Computed values

Within hybrid DFT (HSE06), Sr-åkermanite (Sr₂MgSi₂O₇) (P-42₁m, #113) is found to have a mean atomic volume of 13.9 A^3/atom. As measured, it has a volume of 13.81 Å³/atom (293 K, diffraction).
Within hybrid DFT (HSE06), a neutral missing strontium atom (next to 12 Rh and 4 Sr) in monoclinic ordered Sr₀.₇₅Ca₀.₂₅Rh₂ (Cm, #8) (36-atom host supercell) (remark: doubtful: the average over energy may be far from the value at the Fermi level itself, and can even change the other way) is found to have a N(E) within ~0.4 eV of EF of 0.581 states/eV per atom.